Simulation summary

zircon (ZrSiO4), +4.5% equibiaxial strain in (110), other strain components zero
functional: r²SCAN+D3(BJ)
frequency of the lowest Γ-point optical mode (negative values denote imaginary frequencies): 150.2 cm⁻¹
orientationally averaged electronic relative permittivity ε_r,∞: 3.982
orientationally averaged refractive index in the long-wavelength limit: 1.996
experimental value: unstrained ZrSiO4 (zircon, I41/amd): electronic permittivity = 3.84 (at optical frequencies, approximate), refractive index = 1.93 (at 589 nm, single value listed)

Ag3PO4 (R3c, #161)
functional: DFT (LDA)
volume: 12.9 Å³/atom
experimental value: Ag3PO4 (P-43n): volume = 13.68 Å³/atom (diffraction)

Ni2AlRu3 (P3m1, #156)
functional: HISS
volume: 12.3 Å³/atom

InAu2PdCo (P3m1, #156)
functional: PET-OMat-S (machine-learned potential)
remark: not the ground state
frequency of the lowest Γ-point optical mode (negative values denote imaginary frequencies): 72.42 cm⁻¹

Pt4Cu (Fmmm, #69)
functional: DFT-r2SCAN
calculated electronic band gap: 0.00 eV

Sn2Si5C (Cmm2, #35)
functional: MS2
calculated electronic band gap: 0.00 eV

TaKO3 (Cmmm, #65)
functional: DFT-PBEsol
ΔE_f: -2.70 eV atom⁻¹
experimental value: TaKO3 (perovskite, Pm-3m): formation enthalpy = -2.919 eV/atom (powder, calorimetry)

Zn2Sn2P3Sb (C2)
functional: r²SCAN+SOC
reciprocal of the direction-averaged inverse hole effective mass: 0.125 m0